DFT results

[PBEsol] Sr₂CaMoO₆ (space group Fm3̄m), P = 1.5 GPa: volume = 13.7 Å³/atom; vs expt.: Sr2CaMoO6 (P21/c) at ambient pressure: volume = 13.79 Å³/atom (diffraction)
[r2SCAN] BaSnHfTiO6 (space group F-43m): calculated band gap = 2.66 eV